With hybrid DFT (HSE06), we obtain for a SnCuCa(100) slab [P4/nmm, tetragonal] (4.4 Å film) a work function φ of 3.47 eV.
With hybrid DFT (HSE06), we obtain for the (11-20) surface of Ti2In2N [R-3m] (7.8 Å film) a density of states within about 0.2 eV of the Fermi energy of 0.485 states/eV per atom.
Calculations on a NiPt2Ti3Ge3(11-20) slab [P3m1, trigonal] (4.1 Å film) with DFT-LDA yield an electron affinity χ of 4.16 eV.
With DFT (PBEsol), we obtain for the (110) surface of Pd2Au8Ag [C2/m] (7.8 Å film) a work function φ of 5.12 eV.
With hybrid DFT (HSE06), we obtain for a (110)-oriented slab of ZnCuTi4 (about 10 Å thick) (remark: doubtful: the cells may be in different spin or electronic states, so their differences needn't come from the stated change) a work function φ of 4.29 eV.
Calculations on an AuIrSr4(101) slab [P4/mmm, tetragonal] (12.7 Å film) with DFT (r2SCAN) yield a surface energy σ of 0.46 J/m^2.
With PET-OMAD-S (machine-learned potential), we obtain for Pd3Se4 [C2/m] a wavenumber of the lowest-lying optical phonon at the Brillouin zone centre (negative if imaginary) of 66.77 cm-1.
With DFT (PBEsol), we obtain for InCe2Ge2 [P4/mbm, tetragonal] a crystal density of 7.715 g/cm3, a mean nearest-neighbor separation of 2.789 Å, a unit cell dimension a of 7.329 Å, a cell length c of 4.330 Å and an average nearest-neighbor distance around Ce (CN = 15) of 3.415 Å. When it is measured, a = 7.563, c = 4.381 Å (diffraction).
Calculations on a Ge3SSeTe(010) slab [Cm, monoclinic] (9.9 Å film) with DFT-LDA yield an ionization energy of 4.97 eV.
Calculations on Sb2SSeI2 [Pm, monoclinic] with HSE06+D3(BJ) yield a CBM effective mass of 0.25 m0.
Calculations on an Al2Y4La(10-11) slab [R-3m, rhombohedral] (13.5 Å film) with DFT (r2SCAN) yield a density of states within about 0.2 eV of the Fermi energy of 1.281 states/eV per atom.
With hybrid DFT (HSE06), we obtain for the N_i^0 defect in AlPt3Y2Si4 [P-4m2, tetragonal] (30-atom cell, from the pure elements) (remark: doubtful: it includes the strain energy of another functional's geometry) an E_form of 0.51 eV.